beta-Sn₃N₄ by PET-OMat-S (machine-learned potential) => elastic stiffness constant C44 17.40 GPa
Au₂CsI₃ [Cmcm] by PBEsol => calculated direct band gap 1.410 eV
chalcopyrite MgSiAs₂ by LDA => volume 22.9 Å3/atom
AlMo₄Se₈ [F4̄3m], Imm2 starting structure by PBEsol (remark: doubtful: it includes the strain energy of another functional's geometry) => E − E(F4̄3m) -0.01 meV atom⁻¹
NbW [Cmme] by PBEsol => a-axis length 3.191 Å, unit-cell parameter b 4.538 Å, length of lattice vector c 9.102 Å, D_calc 13.95 g cm⁻³, average nearest-neighbor distance 2.734 Å, minimum nearest-neighbour distance for W 2.695 Å
ordered CdS₀.₂₅Se₀.₅Te₀.₂₅ [P3m1], (0001) biaxial strain, ε = +0.5% by Stillinger-Weber (force field) => volume 28.6 Å3/atom
fcc La by PBE (remark: doubtful) => density of states N(E) averaged over approximately E_F ± 0.2 eV 1.944 states/eV per atom
In2Ga3N5 [C2] by PBE (remark: without LO-TO splitting) => highest-frequency Γ mode without LO–TO splitting 611 cm-1
Cu4GaAsO8 [I-4m2] by HSEsol => magnetic moment per atom 0.29 μ_B/atom
H₂PbNi₂As₂O₁₀ [C2/m], lattice fixed to that of H₂PbRu₂As₂O₁₀ by PBE => magnetic moment per atom 0.12 μ_B/atom
SnZrPb₂O₆ [I4mm], (001) biaxial strain, ε = +0.5% by PBE => elastic strain energy 0.409 meV atom⁻¹, half-trace of the in-plane stress tensor (compression negative) 1.144 GPa
Sb₂Te₃ [R3̄m], +2% (0001) biaxial strain, out-of-plane dimension fixed by PBE+D3(BJ) => average nearest-neighbor distance 3.062 Å, shortest Sb–neighbor distance in the first coordination shell 3.032 Å, longest Sb bond length in the first coordination shell 3.181 Å
Si2CGe [P3m1], -3.6% uniaxial strain along [0001] by PBEsol => volume 14.9 Å3/atom
TiHf₂SiO₈ [I4̄m2], +1.2% [110]/[001] shear strain by PBEsol => static dielectric constant ε_0 16.6
CuCl2 [P-3m1] by LDA (remark: doubtful: it includes the strain energy of another functional's geometry) => E − E(P4/mmm) -197.9 meV atom⁻¹
ordered Ba₀.₅Sr₀.₅TiO₃ [Fm3̄m] by r2SCAN => electron effective mass m* 0.61 m0
WMoN2 [Cc] by SevenNet-0 (machine-learned potential) => softest optical mode frequency at q = 0 (negative if unstable) 54.78 cm-1
VCu₈O₆ [P6₃cm] by PBE+U => volume 12.8 Å3/atom
TiN by revTPSS => volume 9.5 Å3/atom [experimental value: volume 9.51 Å³/atom (diffraction)]
Si8C7Ge [Pm], +0.5% biaxial strain in the (001) plane by PBE => longest Ge bond length in the first coordination shell 2.260 Å, lattice strain Δd/d_0 of the (001) planes -0.149 %
PbTiSr₂O₆ [P4/mmm] by PBEsol (remark: doubtful) => calculated direct band gap 1.101 eV
ordered Mg₀.₅Zn₀.₅O [P3m1], (0001) biaxial strain, ε = +1.6% by PBE => a-axis length 3.353 Å, length of lattice vector c 5.117 Å, D_calc 4.056 g cm⁻³, average nearest-neighbor distance 2.008 Å, shortest Zn–neighbor distance in the first coordination shell 2.016 Å, longest Zn bond length in the first coordination shell 2.021 Å
ordered In₀.₃₇₅Al₀.₆₂₅N [P3m1] by PBEsol => electron effective mass m* 0.19 m0
ZnLiAl [P4mm] by r2SCAN (remark: doubtful: it includes the strain energy of another functional's geometry) => formation energy 0.01 eV atom⁻¹